{"formula": "Bi₈Ag₇NaK₈Cl₄₀", "sg": "C2", "xc": "HSEsol", "computed least direct gap [eV]": 3.61, "computed band gap with spin-orbit coupling [eV]": 2.80, "density [g/cm³]": 3.50, "energy above competing phases [meV/atom]": 19}
{"formula": "Sn₂K₂Se₅", "sg": "C2/c", "xc": "HSE", "computed least direct gap [eV]": 1.84, "computed band gap with spin-orbit coupling [eV]": 1.63}
{"formula": "Hf₂Sm₂O₇ pyrochlore", "xc": "HSE", "remark": "4f levels left out", "computed least direct gap [eV]": 5.22}
{"formula": "SnInCuS₄ thiospinel", "sg": "Imma", "xc": "HSE", "computed least direct gap [eV]": 1.52, "computed band gap with spin-orbit coupling [eV]": 1.32, "measured": "SnInCuS4 (I-4): band gap = 1.4 eV (nanostructure, UV-vis absorption); SnInCuS4 (alloy, Fd-3m): band gap = 1.52 eV (UV-vis-NIR spectroscopy)"}
{"formula": "Sr₆YRhB₆O₁₈", "sg": "R3̄", "xc": "HSE", "computed least direct gap [eV]": 4.41}
{"formula": "BaSrZrSnO6", "sg": "F-43m", "xc": "HSE", "computed least direct gap [eV]": 6.09, "computed band gap with spin-orbit coupling [eV]": 6.09, "density [g/cm³]": 6.28, "energy above competing phases [meV/atom]": 19}
{"formula": "potassium gadolinium tungstate", "sg": "C2/c", "xc": "HSE", "computed least direct gap [eV]": 5.24, "measured": "band gap = 4.05 eV"}
{"formula": "NbS₂Br₂", "sg": "C2/m", "xc": "HSE", "computed least direct gap [eV]": 2.35}
{"formula": "weberite-type Na₂Te₂O₇", "xc": "HSE", "computed least direct gap [eV]": 2.77}
{"formula": "HgCu₂GeSe₂S₂", "sg": "C2", "xc": "HSE", "computed least direct gap [eV]": 0.76, "computed band gap with spin-orbit coupling [eV]": 0.74}
{"formula": "AlGa₂N₃", "sg": "Imm2", "xc": "HSE", "computed least direct gap [eV]": 3.77, "computed band gap with spin-orbit coupling [eV]": 3.76, "measured": "AlGa2N3 (alloy, P63mc): band gap = 4.09 eV (film, photoluminescence peak)"}
{"formula": "zincblende cadmium telluride", "xc": "HSE", "computed least direct gap [eV]": 1.51, "computed band gap with spin-orbit coupling [eV]": 1.21, "measured": "band gap = 1.5 eV (zinc blende), band gap = 1.56 eV (bulk)"}
{"formula": "barium hexatitanate", "sg": "P1̄", "xc": "HSE", "computed least direct gap [eV]": 4.34, "computed band gap with spin-orbit coupling [eV]": 4.31}
{"formula": "ScMn₂O₄", "sg": "Imma", "xc": "r²SCAN", "computed least direct gap [eV]": 0.75}
{"formula": "Ti₂ZrBa₃O₉", "sg": "P3̄m1", "xc": "HSE", "computed least direct gap [eV]": 3.77}
{"formula": "TiGe2O6", "sg": "P-31m", "xc": "HSE", "computed least direct gap [eV]": 4.13, "computed band gap with spin-orbit coupling [eV]": 3.74}
{"formula": "iron(II) oxide", "sg": "I4̄m2", "xc": "r²SCAN+U", "computed least direct gap [eV]": 0.96}
{"formula": "ilmenite-type manganese metagermanate", "xc": "HSE", "computed least direct gap [eV]": 3.66}
{"formula": "Sr₂F₅", "sg": "R3̄m", "xc": "HSE", "computed least direct gap [eV]": 3.54}
{"formula": "Ba₃As₄", "sg": "Fdd2", "xc": "HSE", "computed least direct gap [eV]": 1.02, "computed band gap with spin-orbit coupling [eV]": 1.00}
{"formula": "Sc₇CoBr₁₂", "sg": "R3̄", "xc": "r²SCAN+rVV10", "computed least direct gap [eV]": 0.26}
{"formula": "Sc3Ge6N11", "sg": "P4bm", "xc": "HSE", "computed least direct gap [eV]": 3.76, "computed band gap with spin-orbit coupling [eV]": 3.68}
{"formula": "ZnWO4", "sg": "P2/c", "xc": "HSEsol", "computed least direct gap [eV]": 4.52, "density [g/cm³]": 8.08, "energy above competing phases [meV/atom]": -46, "measured": "density = 7.8 g/cm³ (experimental density)"}
{"formula": "iron(III) niobate", "sg": "C2/m", "xc": "HSE", "computed least direct gap [eV]": 3.84, "density [g/cm³]": 4.65, "energy above competing phases [meV/atom]": -26, "measured": "FeNbO4 (alloy, Pbcn): band gap = 2.08 eV (photoelectrochemical spectral response)"}
{"formula": "Ag2MgSnTe4", "sg": "I-4", "xc": "HSE", "computed least direct gap [eV]": 1.06}
{"formula": "pyrochlore Mn₂Tl₂O₇", "xc": "HSE", "computed least direct gap [eV]": 1.89, "density [g/cm³]": 8.75, "energy above competing phases [meV/atom]": -8}
{"formula": "rutile TiO2", "sg": "P42/mnm", "xc": "HSE", "computed least direct gap [eV]": 3.38, "measured": "smallest direct gap = 3.2 eV (rutile)"}
{"formula": "ZrZnN₂", "sg": "Pna2₁", "xc": "HSE", "computed least direct gap [eV]": 4.05, "computed band gap with spin-orbit coupling [eV]": 3.74}
{"formula": "In₂Ba₃O₅F₂", "sg": "I4/mmm", "xc": "HSE", "computed least direct gap [eV]": 4.41}
{"formula": "rocksalt calcium oxide", "sg": "Fm3̄m", "case": "no spin", "xc": "r²SCAN", "computed least direct gap [eV]": 4.58, "measured": "CaO (NaCl structure, Fm-3m): smallest direct gap = 6.88 eV (2 K, at X)"}
{"formula": "AlMg₂CuSe₄", "sg": "Pmn2₁", "xc": "HSE", "computed least direct gap [eV]": 2.79, "computed band gap with spin-orbit coupling [eV]": 2.73}
{"formula": "Bi₂Mg₂Ca", "sg": "P3̄m1", "xc": "HSE", "computed least direct gap [eV]": 1.13}